Computed values

According to r2SCAN+rVV10, K3Bi2I6Br3 (P-3m1) has a V/N of 43 Å^3/atom.
According to r²SCAN, Cu2BeGeS4 (I-4) has a V/N of 17 Å^3/atom.
At the r²SCAN level, Sc3Mo2Si3 (P6_3/mcm) shows a V/N of 17 Å^3/atom.
According to r2SCAN+rVV10, KLiTe2 (Pnma) has a V/N of 32 Å^3/atom.
According to r²SCAN, W15Ru48Al (Fmm2) has a V/N of 14 Å^3/atom.
According to r2SCAN+rVV10, Ag2BeSiTe4 (I-42m) has a V/N of 28 Å^3/atom.
At the r2SCAN+rVV10 level, CoIrSb4C6O6F26 (P1) shows a V/N of 15 Å^3/atom.
According to r²SCAN, KY(SeO4)2 (I-4) has a V/N of 13 Å^3/atom.
According to r2SCAN+rVV10, CsCl-type ScCu has a V/N of 17 Å^3/atom. In the lab, it shows a volume of 17.26 Å³/atom (diffraction).
At the optB86b-vdW level, CrSe2 (P-3m1) shows a V/N of 20 Å^3/atom.
According to r²SCAN, CaPdBi (Pnma) has a V/N of 24 Å^3/atom.
At the HSE level, Cu4Rh3Sb(SO4)8 (C2/m) shows a V/N of 14 Å^3/atom.
According to r²SCAN, NiGaSi (F-43m) has a V/N of 14 Å^3/atom.
At the r²SCAN level, CaPd2Cu3 (Cmmm) shows a V/N of 16 Å^3/atom.
At the r2SCAN+rVV10 level, Y5Te7 (C2/m) shows a V/N of 32 Å^3/atom.
At the r²SCAN level, IrB (P-6m2) shows a V/N of 11 Å^3/atom.